At the GGA-PBEsol level, orthorhombic copper germanium selenide (+1% biaxial strain in the (010) plane) shows a volume of 21.4 A^3/atom. Experiment gives unstrained Cu2GeSe3 (Cc) a volume of 21.48 Å³/atom (293 K, diffraction).

According to BEEF-vdW, CaGa₂Al₂ in #129 has a density of states within about 0.2 eV of the Fermi energy of 0.231 states/eV per atom.

According to r²SCAN, BiCuSeO in #129 has a volume of 17.3 A^3/atom.

At the GGA-PBEsol level, Au₂AsPO₈ in #5 shows a volume of 15.1 A^3/atom.

At the r²SCAN level, FrCs₂ScF₆ in #87 shows a harmonic average of the effective mass of holes over crystal directions of 4.903 m₀ and a highest Γ-point phonon frequency of the simulation cell of 490.1 cm^-1.

According to LDA, TmZn₂ in #74 has a density of states within about 0.4 eV of the Fermi energy of 3.499 states/eV per atom, a spin polarization around the Fermi energy of -80.88 % and a maximum site-projected spin moment of 1.270 Bohr magnetons.

At the LDA level, Al₃PAs₂ in #156 shows a formation energy from the elements of -0.51 eV per atom.

At the PET-OMAD-S (machine-learned potential) level, Y₂IrSi in #38 shows a Hill-averaged shear modulus G_H of 32.56 GPa, a polycrystalline Young's modulus (Hill) of 87.66 GPa, a ν_H of 0.346, an isotropic aggregate V_P of 4.231 km s⁻¹, an isotropic aggregate V_S of 2.053 km s⁻¹ and a Debye temperature from elastic constants of 247.4 K.

At the GGA-PBEsol level, Y₂CuZnAs₂O₂ in #115 (+1.6% biaxial strain in the (110) plane) shows a lowest zone-center optical phonon frequency (negative if imaginary) of 51.96 cm^-1.

At the LAK level, TaNiSi in #216 (at 20 GPa) shows a density of states within about 0.2 eV of the Fermi energy of 0.612 states/eV per atom and a mean magnitude of the group velocity on the Fermi surface of 4.335 10⁵ m/s.

At the BEEF-vdW level, Hf2Ti2O in P4/mmm (remark: without LO-TO splitting) shows a highest Γ-point phonon frequency of 464 cm^-1.

According to r2SCAN+rVV10, WOCl₄ (tungsten oxytetrachloride) in #79 (+0.5% biaxial strain in the (001) plane) (remark: without LO-TO splitting) has a highest Γ-point phonon frequency of 819 cm^-1.

According to HSE, ZrVNbN₃ in #156 (on the lattice of ZrTiNbN3) (remark: without LO-TO splitting) has a highest Γ-point phonon frequency of 534 cm^-1.

According to LDA, Na₃TeF in #221 (remark: without LO-TO splitting) has a highest Γ-point phonon frequency of 264 cm^-1.

At the r²SCAN level, Ni₂Ir in #187 (remark: doubtful; without LO-TO splitting) shows a highest Γ-point phonon frequency of 269 cm^-1.

According to r2SCAN+D3(BJ)-ATM, γ-titanium aluminide has a density of states within about 0.4 eV of the Fermi energy of 0.806 states/eV per atom.